{"compound": "YKP2O7", "space_group": "P21/m", "method": "r2SCAN+U ΔSCF, scaled to measurement", "predicted lowest Ce³⁺ 4f → 5d excitation energy [eV]": 3.95}
{"compound": "Gd2O3", "space_group": "Ia-3", "method": "r2SCAN+U ΔSCF, scaled to measurement", "predicted lowest Ce³⁺ 4f → 5d excitation energy [eV]": 2.41}
{"compound": "GdClF2", "space_group": "Cmcm", "method": "r2SCAN+U ΔSCF, scaled to measurement", "predicted lowest Ce³⁺ 4f → 5d excitation energy [eV]": 4.65}
{"compound": "Y2SrF8", "space_group": "C2/m", "method": "PBEsol ΔSCF, scaled to measurement", "predicted lowest Ce³⁺ 4f → 5d excitation energy [eV]": 3.97}
{"compound": "brownmillerite Al2Ca2O5", "method": "PBEsol ΔSCF, scaled to measurement", "predicted lowest Ce³⁺ 4f → 5d excitation energy [eV]": 3.53}
{"compound": "Sr2YSbO6", "space_group": "P21/c", "method": "r2SCAN+U ΔSCF, scaled to measurement", "predicted lowest Ce³⁺ 4f → 5d excitation energy [eV]": 2.90}
{"compound": "GaBaF5", "space_group": "P212121", "method": "PBEsol ΔSCF, scaled to measurement", "predicted lowest Ce³⁺ 4f → 5d excitation energy [eV]": 4.83}
{"compound": "GdTlK2I6", "space_group": "C2", "method": "PBEsol ΔSCF, scaled to measurement", "predicted lowest Ce³⁺ 4f → 5d excitation energy [eV]": 3.40}